DFT results

formula & space group & system & method & remark & result & experiment \\
\hline
LiCa4GaAs4 & Cm & - & revPBE & doubtful: it includes the strain energy of another functional's geometry & E_f -0.98 eV atom⁻¹ & - \\
BaSrV2O6 & P-6m2 & spins ferromagnetic & r2SCAN & - & maximum spin magnetic moment on a single atom 0.077 μB & - \\
YAlO3 & R-3c & started as R-3c & HSE03 & - & calculated band gap 6.58 eV & - \\
Na3Sb & Pmm2 & +2.4% uniaxial strain along [010] & PBEsol & - & average volume per atom 28.1 Å³/atom & unstrained Na3Sb (P63/mmc): volume 29.48 Å³/atom (diffraction) \\
HfNbTi2Si4 & Pmmm & - & r2SCAN & - & average volume per atom 15.6 Å³/atom & - \\
Ni3Ag4 & I4/mmm & - & LDA & - & magnetic moment per atom 0.14 Bohr magnetons per atom & - \\
Hf3SnSe8 & P-3m1 & +0.8% biaxial strain in the (0001) plane & PBE+D3(BJ) & - & average volume per atom 25.1 Å³/atom & - \\
ordered InTe0.5Se0.5 & Cm & -1.6% uniaxial strain along [100] & PBE+D3(BJ) & - & a-axis lattice constant 21.33 Å; unit-cell parameter b 4.204 Å; length of lattice vector c 8.910 Å; crystal density 5.633 g/cm3; average nearest-neighbour interatomic distance 2.722 Å; minimum first-shell distance around In 2.660 Å & - \\
Sc2InAlO6 & R3 & - & r2SCAN & - & E_f -3.19 eV atom⁻¹ & - \\
MgLi5P & P4/mmm & - & PBE & - & DOS within ~0.2 eV of EF 0.316 states/eV per atom & - \\
WRuIrCo & Pmmm & - & PW91 & - & DOS within ~0.2 eV of EF 0.524 states/eV per atom; average Fermi velocity 4.725 10⁵ m/s & - \\
ordered Mo0.25W0.75S2 & Imm2 & -3% biaxial strain in the (010) plane, other dimensions held & r2SCAN+rVV10 & doubtful & me* 0.48 m₀ & - \\
HfSnSi4Ge6 & C222 & - & HSEsol & doubtful: the step to a band edge, which was taken from another method's bands, may not hold here & calculated direct gap Eg,dir 0.699 eV & - \\
ScIn3C3 & P63/mmc & - & HSE06 & - & calculated direct gap Eg,dir 1.000 eV & - \\
Ta3VS10 & Pm & at 5 GPa & PET-OMAD-S (machine-learned potential) & - & average volume per atom 21.3 Å³/atom & - \\
BaCuBi & P63/mmc & at 1 GPa & SevenNet-0 (machine-learned potential) & - & average volume per atom 30.6 Å³/atom & BaCuBi (P63/mmc) at ambient pressure: volume 30.43 Å³/atom (diffraction) \\
Bi2Sb & C2/m & +1% uniaxial strain along [001] & MACE-MPA-0 (machine-learned potential) & - & strain energy Es 0.080 meV per atom; uniaxial stress (+ tensile, − compressive) 0.059 GPa & - \\
CoMnV2O7 & C2 & -3% uniaxial strain along [010] & MACE-MPA-0 (machine-learned potential) & - & strain energy Es 2.744 meV per atom; uniaxial stress (+ tensile, − compressive) -2.144 GPa & - \\
In3Al2As2Sb3 & R3m & - & PBE & - & a-axis lattice constant 4.436 Å; length of lattice vector c 54.67 Å; crystal density 4.885 g/cm3; average nearest-neighbour interatomic distance 2.683 Å & - \\
ordered Al2S1.5Se1.5 & P2/m & - & PBEsol+D3(BJ) & doubtful: it includes the strain energy of another functional's geometry & E_f -0.96 eV atom⁻¹ & - \\
MgSnGe2N4 & Cm & at 20 GPa & PBE & - & calculated direct gap Eg,dir 1.496 eV & - \\
Cd2As3I & C2/c & - & PBE & - & orientationally averaged effective hole mass (harmonic average) 0.506 m₀ & - \\
Pd3Nb2Se8 & Pbam & at 1.5 GPa & PBEsol & - & calculated direct gap Eg,dir 0.467 eV & - \\
Cu2ScAlO4 & C2/m & +0.5% uniaxial strain along [010] & r2SCAN & - & maximum first-shell bond length around copper 1.847 Å; mean transverse strain ε_trans -0.097 % & - \\